First-principles data

VCrSe4 [P2/m] was studied in HSE06, where its computed band gap equals 0.00 eV. Within r²SCAN, orthorhombic Cu2Ti [Cmcm] is found to have a computed band gap of 0.00 eV. rhombohedral Ga4AlBN6 [R3] (under uniaxial strain of +2% in the [0001] direction, other dimensions fixed) was studied in DD-r2SCANH, where its computed band gap equals 4.40 eV. Within r²SCAN, monoclinic KRb3AuICl2 [Pm] is found to have a computed band gap of 3.57 eV. 1T-HfTe2 [P-3m1] (at 1 GPa) was studied in HSE06+D3(BJ), where its computed band gap equals 0.00 eV. Within B1WC, monoclinic Cd6TeS5 [Cm] is found to have a computed band gap of 1.53 eV. As measured, WSi2 (hexagonal, P6222) has a band gap of 0.4 eV (film, resistivity vs temperature). Within WC, hexagonal WSi2 [P6222] is found to have a computed band gap of 0.00 eV. Within r²SCAN, tetragonal Mg4Mn4Sn3Ge [I4mm] is found to have a computed band gap of 0.00 eV. hexagonal Mg3ZnO4 [P-6m2] (under uniaxial strain of +3% in the [11-20] direction) was studied in r2SCANh, where its computed band gap equals 3.84 eV. Ca4OS3 [Pmn21] (+1.2% shear strain between [100] and [010]) was studied in BEEF-vdW, where its computed band gap equals 3.05 eV. In experiments on BeSe (F-43m), the band gap is 4.2 eV. B3 BeSe was studied in LDA, where its computed band gap equals 2.41 eV. Within HSEsol+SOC, rhombohedral Pb4SnSe2Te3 [R3m] (-3% (0001) biaxial strain) is found to have a computed band gap of 0.00 eV. Within HSE06, orthorhombic CaCdGa3 [F222] is found to have a computed band gap of 0.00 eV. tetragonal ZrNbSn [I4/mmm] was studied in HSE06, where its computed band gap equals 0.00 eV. As measured, unstrained C (diamond, Fd-3m) has a band gap of 5.47 eV (300 K). diamond (C) (under uniaxial strain of -1% in the [110] direction) was studied in r²SCAN, where its computed band gap equals 4.25 eV. trigonal In2Ga2PSb3 [P3m1] (under uniaxial strain of -0.8% in the [0001] direction) was studied in PBEsol, where its computed band gap equals 0.00 eV. rhombohedral LuRhF6 [R-3] was studied in DSH, where its computed band gap equals 8.45 eV. Mg2NiAg3 [R-3m] was studied in HSE06, where its computed band gap equals 0.00 eV. Within HSE06, InGa3Al2N6 [C222] is found to have a computed band gap of 3.05 eV. triclinic Sb2SnSe5 [P1] (-0.8% (001) biaxial strain) was studied in GW (G0W0@HSE06), where its computed band gap equals 2.51 eV. Within HSE12, orthorhombic In2AlAs3 [C2221] (same cell size and shape as In2AlP3) is found to have a computed band gap of 2.11 eV. orthorhombic Cu2SiSe3 [Imm2] (under 1 GPa) was studied in HSE06 (remark: doubtful), where its computed band gap equals 0.63 eV. orthorhombic Gd3Pd2Rh4In3 [Imm2] was studied in HISS, where its computed band gap equals 0.00 eV. Within BEEF-vdW, monoclinic Ti2Bi5Se12 [C2/m] is found to have a computed band gap of 0.00 eV. orthorhombic CaLaIrNi [Amm2] was studied in HSE06, where its computed band gap equals 0.00 eV. rhombohedral Pb2CdSnTe4 [R3m] was studied in HSE06, where its computed band gap equals 0.42 eV. Within HSE06, orthorhombic MgGeAsP [I212121] is found to have a computed band gap of 1.98 eV. orthorhombic V4WRu [Cmmm] (-3% equibiaxial strain in (001), other strain components zero) was studied in MS-PBEl, where its computed band gap equals 0.00 eV. Within DD-PBE0, triclinic MgZnGeSeS3 [P1] is found to have a computed band gap of 3.32 eV. Experiment gives GaP0.75As0.25 (alloy, F-43m) a band gap of 2.12 eV (300 K, indirect, single-crystal epitaxial film, optical measurement). Within PBEsol+D3(BJ), Ga4P3As [P3m1] is found to have a computed band gap of 1.00 eV. triclinic SnGe7Si4 [P1] was studied in BEEF-vdW, where its computed band gap equals 0.36 eV. Experimentally, unstrained PbS0.5Se0.5 (alloy, Fm-3m) has a band gap of 0.33 eV (300 K). monoclinic Pb2SSe [C2/m] (-1% (001) biaxial strain) was studied in r2SCAN+SOC, where its computed band gap equals 0.00 eV.